Simulation summary

Hartree-Fock run on α-NiMoO4 finished: largest spin moment on one atom = 1.911 μB [measured: ordered moment = 1.45 μB (for Ni, 1.5 K, neutron powder diffraction)]